{"formula": "ZrTi₂PdNi₃P₄", "sg": "Pm", "case": "+1.5% equibiaxial strain in (001)", "xc": "DFT-r2SCAN", "lattice parameter a [Å]": 6.275, "lattice parameter b [Å]": 3.695, "length of lattice vector c [Å]": 6.853, "calculated density [g cm⁻³]": 6.203, "mean distance to the closest neighbouring atom [Å]": 2.344, "distance from zirconium to the closest atom in its first coordination shell [Å]": 2.634}
{"formula": "CsNa₂P", "sg": "Fm3̄m", "xc": "DFT-r2SCAN", "calculated minimum direct energy gap [eV]": 1.543}
{"formula": "SrPdAgAsSb", "sg": "P4/nmm", "case": "on the lattice of SrPdCuAsSb", "xc": "DFT-r2SCAN", "mean distance to the closest neighbouring atom [Å]": 2.741, "⟨d⟩ from the Ag site to its 5 NNs [Å]": 2.576}
{"formula": "BaAg₂", "sg": "P6/mmm", "xc": "HSE03", "density of electronic states g(E) within roughly 0.2 eV on either side of the Fermi level [states/eV per atom]": 0.330, "mean carrier speed at the Fermi energy [10⁵ m/s]": 7.559}
{"formula": "Mn₂PbAl", "sg": "P4/mmm", "xc": "DFT-PBEsol", "remark": "doubtful: the cells may differ in a second way, such as a distortion that only some of them made, so their differences needn't come from the stated change", "E_f [eV per atom]": 0.30}
{"formula": "VMn2Sn", "sg": "P4/mmm", "xc": "DFT-r2SCAN", "remark": "doubtful", "E_f [eV per atom]": -0.14}
{"formula": "Al₂BN₂As", "sg": "P3m1", "xc": "DFT (LDA)", "remark": "doubtful: it includes the strain energy of another functional's geometry", "E_f [eV per atom]": -0.96}
{"formula": "Cs₂AuAs", "sg": "Cmcm", "case": "keeping the Cs₂AuSb lattice", "xc": "DFT-PBEsol", "effective mass of electrons [mₑ]": 0.28}
{"formula": "BaRuO₃ (barium ruthenate)", "sg": "P2₁/m", "xc": "DFT-HSE06", "calculated density [g cm⁻³]": 6.921, "mean distance to the closest neighbouring atom [Å]": 2.062, "lattice parameter a [Å]": 6.440, "lattice parameter b [Å]": 3.233, "length of lattice vector c [Å]": 6.845, "cell angle beta (conventional cell) [degrees]": 105.4}
{"formula": "Sr₂LiAuIn₄", "sg": "Amm2", "xc": "DFT-HSE06", "volume [Å3/atom]": 26.2}
{"formula": "La₃Y₃PSb₅", "sg": "P1", "xc": "DFT-HSE06", "density of electronic states g(E) within roughly 0.4 eV on either side of the Fermi level [states/eV per atom]": 0.102}
{"formula": "ZnSiPSb", "sg": "Cc", "case": "keeping the ZnSiPAs lattice", "xc": "TASK", "hole effective mass (harmonic mean over directions) [mₑ]": 0.207}
{"formula": "Fe₂AuCo₂NiGa₂", "sg": "P4̄m2", "xc": "DFT-r2SCAN", "remark": "doubtful: it relaxed to a cell whose proportions differ from the given one's by over 8%; without LO-TO splitting", "maximum zone-center phonon frequency (no LO-TO splitting) [cm⁻¹]": 264}
{"formula": "FrInCu2S2", "sg": "C2/m", "xc": "BEEF-vdW", "calculated minimum direct energy gap [eV]": 0.953}
{"formula": "Li₂CdGeTe₄", "sg": "I4̄2m", "xc": "DFT (LDA)", "remark": "doubtful: it includes the strain energy of another functional's geometry", "E_f [eV per atom]": -0.44}
{"formula": "In₅AlP₆", "sg": "Pm", "case": "(010) in-plane biaxial strain of +2.25%, no out-of-plane cell relaxation", "xc": "DFT-r2SCAN", "effective mass of electrons [mₑ]": 0.09}
{"formula": "Cr2Mn", "sg": "C2/m", "case": "+3% biaxial strain in the (010) plane", "xc": "DFT-r2SCAN", "volume [Å3/atom]": 11.4}
{"formula": "AlSiO₃", "sg": "P3̄1m", "case": "+1.5% equibiaxial strain in (0001)", "xc": "DFT-HSE06", "calculated band gap Eg [eV]": 6.73}
{"formula": "Mn4P3", "sg": "C2/m", "xc": "DFT-HSE06", "density of electronic states g(E) within roughly 0.4 eV on either side of the Fermi level [states/eV per atom]": 0.316, "spin polarization near EF [%]": -20.95, "maximum atom-resolved spin moment [μ_B]": 3.262}
{"formula": "Pt5Ga3", "sg": "Pbam", "xc": "DFT-r2SCAN", "E_f [eV per atom]": -0.59}
{"formula": "NiWO4", "sg": "P2/c", "case": "spins parallel", "xc": "GW (G₀W₀@r2SCAN)", "calculated band gap Eg [eV]": 2.74, "measured": "NiWO4 (P2/c): optical gap 3.0 eV (from a Tauc plot that assumes an indirect gap, at room temperature, by optical absorption, on a platelet of compacted powder)"}
{"formula": "MnCr₆Ga₆", "sg": "Immm", "xc": "DFT-PBEsol", "E_f [eV per atom]": 0.06}
{"formula": "LaCo", "sg": "P6₃/mmc", "xc": "HLE17", "remark": "doubtful: the run may have ended in a false, metastable or unconverged electronic or spin state", "net spin moment [μB/atom]": 0.07}
{"formula": "Cs₂InBiI₆", "sg": "R3̄", "xc": "DFT-r2SCAN", "effective mass of electrons [mₑ]": 0.17}